DFT results

Zr2AlC MAX phase [P6_3/mmc] by DFT (PBEsol) -> total magnetic moment per atom 0.00 μB per atom
beta-Hg(IO3)2 by r2SCAN+rVV10 (remark: without LO-TO splitting) -> highest-frequency Γ mode without LO–TO splitting 805 cm-1
Na3CuO2 [Ibam] by r2SCAN meta-GGA -> D_calc 3.39 g/cm³, decomposition energy (negative if stable) 7 meV atom⁻¹, cohesive energy Ec 3.37 eV per atom
KZr2Te3 [P-6m2] by r2SCAN meta-GGA -> heat of formation -1.06 eV per atom
KTaO2 [P-6m2] by HSE06 hybrid DFT -> calculated direct gap Eg^dir 2.40 eV
Hf2Nb3Ag [P4/mmm] by r2SCAN meta-GGA -> total magnetic moment per atom 0.00 μB per atom
CsAsTeO6 [P312] by DD-r2SCANH with spin-orbit coupling -> calculated Eg 6.71 eV
double perovskite Cs2NaBiCl6 by the Bethe-Salpeter equation (on r2SCAN's bands) -> BSE binding energy of the lowest singlet exciton 1.076 eV, energy of the first bright exciton relative to the lowest singlet exciton 0.000 meV, total oscillator strength per unit volume of the lowest-energy bright exciton 1.73 per nm³, E(S1) − E(T1) 810.6 meV
stannite Cu2CdSiTe4 [I-42m] by HSE06 with spin-orbit coupling -> Eg,dir − Eg (HSE06+SOC) 0.03 eV, spin–orbit lowering of the HSE06 gap Eg 0.22 eV
Sr2GaPb [Amm2] by DFT (PBE) -> atomic volume 34.6 Å3/atom
KIrTe2 [R-3m] by r2SCAN with spin-orbit coupling -> r2SCAN spin splitting at the valence band maximum 0.000 meV, αR (VBM, r2SCAN) 0.00 eV Å, CBM spin splitting (r2SCAN) 0.000 meV, Rashba coupling strength αR at the bottom of the conduction band in r2SCAN 0.00 eV Å, valley splitting at the valence band maximum (r2SCAN) 0.000 meV
GaB2N2 [P-3m1] by r2SCAN+rVV10 -> total magnetic moment per atom 0.00 μB per atom
Y4IrI5 [C2/m] by DFT (PBEsol) -> lowest Drude plasma frequency in any crystal direction 0.79 eV, ωp (maximum over directions) 1.48 eV, rms Fermi velocity 1.97 10⁵ m/s, ρ0λ 88.6 10⁻¹⁶ Ω m², best-axis resistivity scaling figure of merit ρ0 × λ 52.3 10⁻¹⁶ Ω m², resistivity–mean free path product along the least favorable axis 149.5 10⁻¹⁶ Ω m²
Li3MnCuAs2 [P63mc] by r2SCAN meta-GGA -> vertical energy spacing from the valence band edge to the next band below 0.01 eV, smallest splitting between the lowest and next conduction bands near the conduction band minimum 0.00 eV, smallest separation ΔE_min to the next band for near-edge hole states 0.00 eV, energy separation between the CBM and the opposite-spin conduction band edge 0.00 eV, depth of the highest opposite-spin valence state below the valence band maximum 0.00 eV
LiIr2Sn [Fm-3m] by r2SCAN meta-GGA -> heat of formation -0.31 eV per atom
Lu2SnO2 [I4/mmm] by r2SCAN+rVV10 -> photon-energy span of the optically clear window above the lowest-lying plasmon mode 0.33 eV, energy width of the hyperbolic regime 2.00 eV, metric chroma (C*) 43, perceptual lightness L* 72, CIE a* 21, b* (yellowness/blueness) 38
SrLaAlO4 [I4mm] by DFT (PBEsol) -> PBEsol (∂P/∂T)_V at 300 K 5.01 MPa/K
ThSnAs [P4/nmm] by r2SCAN+rVV10 -> α_sol (flat surface) 44 %, localised surface plasmon Q factor (−ε1/ε2) for 1550 nm light 1.34, reflectance R at λ = 1550 nm 84 %, luminous transmittance in daylight (10 nm film) 24 %, absolute reflectance anisotropy between polarizations at 1550 nm 7 points, intermediate principal plasma energy normalized to the largest 1
SrLa2O4 [Pnma] by r2SCAN meta-GGA -> D_calc 6.12 g/cm³, decomposition energy (negative if stable) 43 meV atom⁻¹, cohesive energy Ec 6.44 eV per atom
K4Te3 [R-3m] by r2SCAN+rVV10 -> total magnetic moment per atom 0.00 μB per atom
ReIrB4 [P-6m2] by r2SCAN meta-GGA -> D_calc 12.71 g/cm³, decomposition energy (negative if stable) 23 meV atom⁻¹, cohesive energy Ec 6.86 eV per atom, density of states at the Fermi level 0.22 per eV per atom
YSeF [Pmmn] by r2SCAN+D4 -> atomic volume 24.1 Å3/atom [measured: YSeF (Pnma): volume 21.28 Å³/atom (diffraction)]
PrMgPdZn3 [R3m] by r2SCAN meta-GGA (remark: 4f moments left out) -> total magnetic moment per atom 0.00 μB per atom
KIF6 [R-3] by r2SCAN+rVV10 -> heat of formation -2.06 eV per atom
CsNbO2F2 [P31m] by G0W0 with the Bethe-Salpeter equation (from r2SCAN) -> lowest direct excitonic transition energy from G₀W₀ and the Bethe–Salpeter equation 4.30 eV, calculated excitonic binding energy entering the optical bandgap 1.90 eV
NiAlSi2 [P3m1] by r2SCAN+rVV10, from the Fermi surface -> average plasma frequency ωp 4.19 eV
Bi2I5Cl [Cm] by HSE06 hybrid DFT -> calculated Eg 3.01 eV
LiIrSn2 [Fm-3m], wavelength: 633, thickness: 10 by PBEsol, from the optical spectrum -> free-carrier plasma frequency ωp 5.08 eV
LiCdF3 [R3c] by r2SCAN meta-GGA -> dimensionless Fröhlich parameter α (electrons) 3.39, large electron polaron binding energy 188.0 meV, Fröhlich coupling constant for holes 10.48, mean longitudinal optical phonon energy ħω_LO 53 meV, high-frequency dielectric constant ε∞ used in the polaron model 2.41, zero-frequency permittivity ε(0) used in polaron modelling 7.9
CsLi2BN2 [I4/mmm] by PBEsol, of the electrons alone, at long wavelengths -> RI 2.067, linear birefringence 0.121
Na2Ta4O11 [R-3c] by r2SCAN meta-GGA -> electronic contribution to the dielectric constant 4.77, min. optical phonon freq. (Γ point) 58 cm-1, ω_max(Γ) with LO–TO splitting 897 cm-1, lowest polar phonon frequency 65 cm-1, birefringence in the static limit 2.09
Ta2ReS6 [Cm] by r2SCAN with spin-orbit coupling -> r2SCAN mean spin splitting at EF 45 meV